Computed values

At the SCAN+rVV10 level, trigonal PdAuNiSn in P3m1, trigonal shows a volume of 17.6 Å³ per atom.
According to GAM, tetragonal RbKLi₂Se₂ in P4mm, tetragonal has an elastic constant C33 of 29.07 GPa, an elastic constant C44 of 11.28 GPa, a Poisson's ratio (Hill average) of 0.244, a longitudinal speed of sound in a polycrystal of 3.530 km/s, a transverse speed of sound in a polycrystal of 2.054 km/s and an elastic Debye temperature of 225.3 K.
According to WC, orthorhombic BaSrAg₄Ge₂Si₂ in Amm2, orthorhombic (+4.5% biaxial strain parallel to (001)) has a density of states within about 0.2 eV of the Fermi level of 0.367 states/eV per atom.
According to r2SCAN+D3(BJ)-ATM, tetragonal MgCdSi₂P₄ in I-4, tetragonal has a mean electronic relative permittivity of 8.636 and a long-wavelength refractive index (mean over directions) of 2.939.
According to PBE0, rhombohedral ZrS₂ (zirconium disulfide) in R-3m, rhombohedral has a computed smallest direct gap of 3.109 eV.
At the HSE06 level, rhombohedral Cd₅Sn₃Se₈ in R-3m, rhombohedral (-3% biaxial strain parallel to (0001)) shows a density of states within about 0.4 eV of the Fermi level of 0.119 states/eV per atom, an energy relative to the unstrained cell of 13.90 meV/atom and a mean in-plane stress, positive in tension of -3.094 GPa.
According to rVV10, trigonal WRe₂O₈ in P-3m1, trigonal (remark: without LO-TO splitting) has a top optical phonon of 894 cm⁻¹.
According to HSE06, trigonal CsInBiH in P3m1, trigonal has a volume of 33.8 Å³ per atom.
At the r2SCAN+SOC level, tetragonal CdZn₂WAs₄ in I-42m, tetragonal shows a density of states within about 0.2 eV of the Fermi level of 0.136 states/eV per atom.
According to PBEsol, triclinic NaSnAlF₆ in P1, triclinic has a static permittivity of 16.8.
According to rev-vdW-DF2, trigonal K₆O₂S in P-31m, trigonal (remark: doubtful: the pseudopotential, basis or grid may have caused an error; without LO-TO splitting) has a top optical phonon of 312 cm⁻¹.
According to r2SCAN, TiTaNbRh in F-43m has a density of states within about 0.2 eV of the Fermi level of 0.930 states/eV per atom, a Drude plasma energy (mean over directions) of 4.564 eV and a resistivity times mean free path, ρλ (mean over directions) of 10.83 10⁻¹⁶ Ω m².
At the r2SCAN level, tetragonal TiCoAl in I4mm, tetragonal (-1% uniaxial deformation along [001]) shows a density of states within about 0.2 eV of the Fermi level of 0.932 states/eV per atom, a mean Fermi velocity of 2.186 10⁵ m/s, a Drude plasma energy (mean over directions) of 3.363 eV, a Drude plasma energy (in the basal plane) of 3.262 eV, a Drude plasma energy (along c) of 3.556 eV and a resistivity times mean free path, ρλ (mean over directions) of 12.90 10⁻¹⁶ Ω m².
According to r2SCAN, tetragonal Li₂O (lithium oxide) in P4₂/mnm, tetragonal (+1% biaxial strain parallel to (001)) has a volume of 9.5 Å³ per atom. In the lab, unstrained Li2O (Fm-3m) shows a volume of 8.18 Å³/atom (diffraction).
According to HSE06, BaSrTe2 in R3m has a computed band gap of 2.46 eV.
At the r2SCAN level, Ni6AlAs in P4/mmm shows a resistivity from phonons at 300 K (in the basal plane) of 37.64 μΩ cm, a resistivity from phonons at 300 K (along c) of 41.00 μΩ cm, an electron-phonon coupling constant λ of 0.151 and an electrons' mean free path at 300 K of 6.490 nm.